- Zr2PbO3 in P-6m2: LDA density of states N(E) averaged over approximately EF ± 0.2 eV 0.549 states/eV per atom
- LiCoPO4 in Pnma, +1.5% uniaxial strain along [010]: LDA maximum atom-resolved spin moment 2.561 μ_B [expt.: LiCoPO4 (Pnma): ordered moment 3.54 μB (for Co, at a low temperature, by neutron diffraction, on a single crystal)]
- Pd2Si in P6_3/mmc: r2SCAN density of states N(E) averaged over approximately EF ± 0.2 eV 0.402 states/eV per atom
- AgCuCl2 in P3m1, +2.4% biaxial strain in the (0001) plane: AM05 mh* (harmonic average over directions) 1.076 m_e, strain energy Es 2.661 meV per atom, average in-plane normal stress (+ tensile, − compressive) 0.820 GPa
- Heusler Ni2MnSn in Fm-3m: TPSS formation energy -0.23 eV/atom [expt.: formation enthalpy -119 kJ/mol (give or take 0.03, by high-temperature direct reaction calorimetry)]
- wurtzite AlSb in P63mc, +1.2% biaxial strain in the (0001) plane: PBE+D4 calculated bandgap 0.86 eV [expt.: unstrained AlSb (phase not stated): band gap 1.6 eV (indirect, conduction minimum near X)]
- GeSi5N8 in R-3m, at 6 GPa: PBE volume per atom 8.6 Å³ per atom
- ScHg2SbO6 in Fm-3m: PBE formation energy -1.27 eV/atom
- Nb2W2S7Se in Pm, -1.2% uniaxial strain along [100]: LDA calculated bandgap 0.00 eV
- Ba3In2O6 in I4/mmm: r2SCAN volume per atom 17.4 Å³ per atom [expt.: volume 17.33 Å³/atom (diffraction)]
- NiAg2Hg in C2/m, +0.8% biaxial strain in the (100) plane: PBE volume per atom 17.1 Å³ per atom
- Cu2NiSn in Amm2, +2.25% uniaxial strain along [100]: PBEsol distance from Cu to its farthest first-shell neighbor 2.880 angstrom, average transverse strain -0.718 %
- SbP, 2D slab, +4.5% biaxial strain in its plane: PBE (remark: doubtful) VBM depth below vacuum 4.54 eV
- TaNbSb2 in P1, P1 order with 69% unlike pairs: MS2 (remark: doubtful: it includes the strain energy of another functional's geometry) energy relative to the Imm2 ordering -0.175 meV per atom
- Pt3Cu in Cmmm, on the lattice of Pt3Pd: PBEsol calculated bandgap 0.00 eV
- In3GaSe3S in P3m1, -2.4% biaxial strain in the (0001) plane: PBE+D3(BJ) lattice strain perpendicular to the (0001) planes 1.344 %